Simulation summary

BiSb2Te3 [P-3m1] by HSE06 -> average volume per atom 34.0 Å^3/atom
GaNi2S3 [Cc] by PBEsol -> average volume per atom 16.6 Å^3/atom
SeSn8Te7 [R3m], temperature: 300 by r2SCAN (remark: without scattering by electrons) -> lattice contribution to the thermal conductivity at 300 K, maximized over direction (Boltzmann equation, r2SCAN functional) 1.31 W/m·K, isotopically pure average lattice thermal conductivity at 300 K (r2SCAN, BTE) 1.25 W/m·K, a-axis lattice thermal conductivity at 300 K (r2SCAN, phonon BTE) 1.31 W/m·K, lattice thermal conductivity along the b axis at 300 K (BTE, r2SCAN) 1.31 W/m·K, phonon thermal conductivity along the c axis at 300 K from r2SCAN Boltzmann transport calculations 1.13 W/m·K
BaTi2O5 [C2], temperature: 100 by r2SCAN -> phonon thermal conductivity along the c axis at 100 K from r2SCAN Boltzmann transport calculations 8.15 W/m·K
MgZn2Te3 [Cc] by ensemble Monte Carlo (on r2SCAN's valleys corrected by HSE06) -> electron ⟨v⟩ over the first 50 nm travelled at F = 100 kV/cm 3.25 10⁷ cm/s, drift velocity of electrons in an electric field of 100 kV/cm 0.77 10⁷ cm/s
calcite-type indium(III) borate by r2SCAN+rVV10 -> K_0 179 GPa [measured: bulk modulus 158 GPa (synchrotron powder XRD in a diamond anvil cell at room temperature)]
monoclinic tricadmium tellurate by HSE06 -> static dielectric constant 22.4
AuOTi3 [Pm-3m] by r2SCAN+DMFT at 600 K with no U on the anions -> ratio of DMFT to DFT optical spectral weight up to 0.5 eV 91 %, T_vis of a 10 nm metal film from DMFT 27 %, flat-surface solar absorptivity calculated by DMFT 43.1 %, absorption coefficient at a wavelength of 5000 nm from dynamical mean-field theory 29.6 per μm, DMFT reflectance at 5000 nm 86 %, paramagnetic gap from the DMFT optics calculation 0.0 eV
(010) CaLiP surface [Pnma] by r2SCAN -> surface energy per unit area 0.90 J m⁻²
Cu4O4STe [P213] by DD-r2SCANH with spin-orbit coupling -> theoretical E_gap 1.51 eV
epsilon-titanium(II) oxide by r2SCAN -> current spin polarization (I_maj − I_min)/(I_maj + I_min) 0.00 %, lowest Drude plasma frequency in any crystal direction 1.89 eV, maximum directional plasma frequency ω_p,max 1.96 eV, ρλ 54.5 10⁻¹⁶ Ω m², product of bulk resistivity and mean free path along the most favourable axis 53.4 10⁻¹⁶ Ω m², ρλ along the worst axis 57.0 10⁻¹⁶ Ω m²
K3LiO7P2 [C2221] by HSE06 -> theoretical E_gap 7.01 eV
BCsSe3 [P21/c] by an optimally tuned hybrid (PBE-based, with a spin-orbit correction) -> min. direct gap minus E_g (optimally tuned hybrid DFT) 0.11 eV
CoHNi4 [R-3m] by r2SCAN (remark: the magnetic order is undecided) -> largest site-resolved magnetic moment 2.02 μB, magnetization 0.00 T, magnitude of the spin polarization at the Fermi level 0.00 %, energy of the lowest non-ferromagnetic order relative to the ferromagnetic state -4 meV per magnetic atom
(21-34) O6ScY3 surface [R-3] by r2SCAN+rVV10 -> surface energy per unit area 1.53 J m⁻²
MgTeO4 [P21/c] by the Bethe-Salpeter equation (on r2SCAN's bands) -> BSE-calculated electron–hole binding energy of the lowest-lying spin-singlet exciton 0.506 eV, energy of the first bright exciton relative to the lowest singlet exciton 299 meV, energy of the first non-dark singlet exciton relative to the lowest singlet 299 meV, total oscillator strength of the lowest bright exciton 0.50 per nm³, polarization-maximized oscillator strength of the lowest bright excitonic transition 1.5 per nm³, exciton singlet–triplet splitting 171.5 meV